Calculated properties

We ran rev-vdW-DF2 on a neutral B vacancy (site 1 of 2) in Cd5B3O9Cl in Cm (36-atom cell) and found that its calculated widest gap near the Fermi level is 0.933 eV and its calculated gap between filled and empty levels is 0.000 eV. When O replacing F in SrCrF4 in I4/mcm (sublattice concentration 1/16) is calculated with HSE, the calculated widest gap near the Fermi level is 3.090 eV, the calculated gap between filled and empty levels is 3.090 eV, the net spin moment of the cell is 15 μB and the largest spin moment on one atom is 3.276 μB. When tetragonal zircon BiVO4 is calculated with DD-r²SCANH, the calculated widest gap near the Fermi level is 4.170 eV and the calculated gap between filled and empty levels is 4.170 eV. When Lu replacing Sc (site 3 of 3) in Y2Sc3In2N7 in R3m (sublattice concentration 1/9) is calculated with r²SCAN+SOC, the calculated widest gap near the Fermi level is 1.040 eV and the calculated gap between filled and empty levels is 1.040 eV. When Si replacing As in InAl2P2As in P6_3mc (sublattice concentration 1/8) is calculated with DD-RSH-CAM (remark: doubtful), the calculated widest gap near the Fermi level is 0.824 eV, the net spin moment of the cell is 0.000 μB and the largest spin moment on one atom is 0.000 μB. We ran GGA-PBEsol on the neutral Sb self-interstitial in LaMnSbO6 in P312 (cell size N_atoms = 27) and found that its calculated widest gap near the Fermi level is 1.326 eV and its calculated gap between filled and empty levels is 0.000 eV. When As replacing Bi in Ca2ScBiO6 in P2_1/c (sublattice concentration 1/4) is calculated with HSE, the calculated widest gap near the Fermi level is 3.602 eV and the calculated gap between filled and empty levels is 3.602 eV. We ran HISS on Cr replacing vanadium in SrV2O5 in Pmmn (sublattice concentration 1/8) (remark: doubtful: the cell isn't fully relaxed) and found that its calculated widest gap near the Fermi level is 3.889 eV, its calculated gap between filled and empty levels is 3.889 eV, its net spin moment of the cell is 1 μB and its largest spin moment on one atom is 1.642 μB. We ran GGA-PBEsol on neutral Cu at an interstitial site in Mg2Zn4S5Se in Cm (cell size N_atoms = 36) and found that its calculated widest gap near the Fermi level is 1.872 eV and its calculated gap between filled and empty levels is 0.000 eV. When Cd3HgSeTe3 in P3m1 is calculated with HSE, the calculated widest gap near the Fermi level is 0.716 eV and the calculated gap between filled and empty levels is 0.716 eV. When Sc2GeO5 in C2/c is calculated with HSE, the calculated widest gap near the Fermi level is 6.208 eV and the calculated gap between filled and empty levels is 6.208 eV. Experimentally, undoped CdP2 (P43212) has a band gap of 2.02 eV (single crystal, 293 K). When Mg replacing Cd in orthorhombic CdP2 (sublattice concentration 1/8) is calculated with M05, the calculated widest gap near the Fermi level is 2.767 eV and the calculated gap between filled and empty levels is 2.767 eV.